Simulation summary

crystal & symmetry & case & functional & volume per atom [Å³/atom] & experiment \\
\hline
CaSnBi2O8 & Immm & - & MACE-MPA-0+D3(BJ) (machine-learned potential) & 14 & - \\
TiAuB & P$\bar{3}$m1 & - & DFT-PBEsol & 13 & - \\
ZrCoNi$_{6}$ & P4/mmm & - & DFT-r2SCAN & 12 & - \\
C10H22 & P-1 & - & PET-OMat-S+D3(BJ) (machine-learned potential) & 8 & volume 7.93 Å³/atom (150 K, diffraction) \\
C$_{4}$H$_{10}$Br$_{2}$CuN$_{10}$ & P$\bar{1}$ & at 2 GPa & HSE06+D3(BJ) & 10 & C4H10Br2CuN10 (P-1) at ambient pressure: volume 11.06 Å³/atom (295 K, diffraction) \\
CsRb$_{3}$Gd$_{4}$Se$_{8}$ & R$\bar{3}$m, no. 166 & - & DFT-HSE06 & 32 & - \\
CoIn$_{2}$ & Fddd & - & DFT-r2SCAN & 18 & volume 18.46 Å³/atom (diffraction) \\
ordered CuBS$_{1.5}$Se$_{0.5}$ & P1 & C2-type order, 50% pairs of dissimilar atoms & PET-OMAD-S (machine-learned potential) & 14 & - \\
Sn$_{2}$Te$_{3}$ & R$\bar{3}$m & - & DFT (LDA) & 30 & - \\
ordered Hf$_{0.75}$Zr$_{0.25}$S$_{2}$ & R$\bar{3}$m & uniaxial strain ∥ [1$\bar{1}$00]: +3.6% & HSE06+D3 & 24 & - \\
TiCoPtAl & F$\bar{4}$3m & - & r²SCAN+rVV10 & 14 & - \\
C$_{2}$As$_{4}$O$_{4}$Se$_{3}$ & C2/c & - & SevenNet-0+D3(BJ) (machine-learned potential) & 20 & - \\
TiW$_{3}$S$_{6}$Se$_{2}$ & R$\bar{3}$m & - & DFT-PBEsol & 18 & - \\
SnWS$_{2}$Se$_{2}$ & Pm & at 4 GPa & r²SCAN+rVV10 & 21 & - \\
Ru$_{6}$Al$_{4}$CuNi & P3m1 & - & PET-OMat-S (machine-learned potential) & 14 & - \\
Na$_{2}$LiMnH$_{6}$ & P$\bar{3}$m1 & - & r²SCAN+rVV10 & 11 & - \\
ordered TiSbTe$_{0.5}$Se$_{0.5}$ & Imm2 & at 0.5 GPa & PET-OMat-S (machine-learned potential) & 22 & - \\
WInO$_{4}$ & Cmmm & uniaxial strain ∥ [010]: -2% & DFT-PBEsol & 12 & - \\
Y$_{3}$ScGeBiTe$_{2}$ & Pm & - & DFT-r2SCAN & 28 & - \\
Si8H19AlCl2N2 & P21 & - & HSE06+D3 & 15 & - \\
Sr$_{2}$PtAuAl$_{12}$ & I4/mmm & - & AM05 & 20 & - \\
Li10GeP2S12 & P42mc & - & DFT-PBEsol & 19 & - \\
SrIn$_{2}$S$_{4}$ & I422 & - & PET-MAD-S 1.6 (machine-learned potential) & 26 & SrIn2S4 (Fddd): volume 25.66 Å³/atom (diffraction) \\
CoCrCl$_{6}$ & R$\bar{3}$ & - & SOGGA11 & 24 & - \\
Ga4NP2As & Pmm2 & - & DFT (LDA) & 18 & - \\
Eu$_{2}$CN$_{2}$Cl$_{2}$ & C2/m & - & DFT-r2SCAN & 20 & volume 20.79 Å³/atom (diffraction) \\
NpIn$_{3}$ & Pm$\bar{3}$m & - & DFT-PBEsol & 24 & - \\
ordered W$_{0.5}$Mo$_{0.5}$Se$_{0.5}$Te$_{1.5}$ & P$\bar{6}$m2 & - & rev-vdW-DF2 & 24 & - \\
Zn$_{2}$InSb$_{2}$ & I4/mmm & - & DFT-PBEsol & 24 & - \\
chalcopyrite AgGaS$_{2}$ & I$\bar{4}$2d & uniaxial strain ∥ [100]: +2% & SOGGA11 & 23 & unstrained AgGaS2 (I-42d): volume 21.15 Å³/atom (diffraction) \\
Tl$_{3}$TeO$_{3}$F$_{3}$ & R3 & - & DFT-PBEsol & 19 & - \\
WReS4 & P-6m2 & - & r²SCAN+D3(BJ) & 18 & - \\